Simulation summary

## B-tantalum pentoxide (C2/c, No. 15), -4.5% strain applied along the [100] axis
PBEsol results
cell volume per atom: 11.7 Å3/atom
expt.: unstrained Ta2O5 (Pmmm): volume 12.73 Å³/atom (diffraction)

## Sr₂RuS₄ (I4/mmm, No. 139)
MACE-MPA-0 (machine-learned potential) results
cell volume per atom: 23.7 Å3/atom

## Ga₄NP₂As (P3m1, No. 156), at 7.5 GPa
PBEsol results
cell volume per atom: 17.2 Å3/atom

## Au₂NiSn (P4/mmm, No. 123)
MACE-MPA-0 (machine-learned potential) results
cell volume per atom: 18.0 Å3/atom

## SnTi₂S₂Se₄ (P3m1, No. 156)
r²SCAN+rVV10 results
cell volume per atom: 22.6 Å3/atom

## GaAl₄AsSb₄ (Imm2, No. 44)
r2SCAN results
cell volume per atom: 28.1 Å3/atom

## RaSrSTe (R3m)
HSE06 results
cell volume per atom: 36.6 Å3/atom

## Ag₂CuAsS₄ (Fmm2, No. 42)
MACE-MPA-0 (machine-learned potential) results
cell volume per atom: 21.6 Å3/atom

## MoW3S8 (Imm2), -0.5% uniaxial strain along [100]
rev-vdW-DF2 results
cell volume per atom: 17.9 Å3/atom

## RuAsS (P2₁, No. 4)
PBEsol results
cell volume per atom: 15.9 Å3/atom

## YCuS₂ (Pnma, No. 62)
SevenNet-l3i5 (machine-learned potential) results
cell volume per atom: 20.9 Å3/atom
expt.: volume 21.06 Å³/atom (diffraction)

## Fe₅Tl (P4/mmm, No. 123)
PET-OMat-S (machine-learned potential) results
cell volume per atom: 13.6 Å3/atom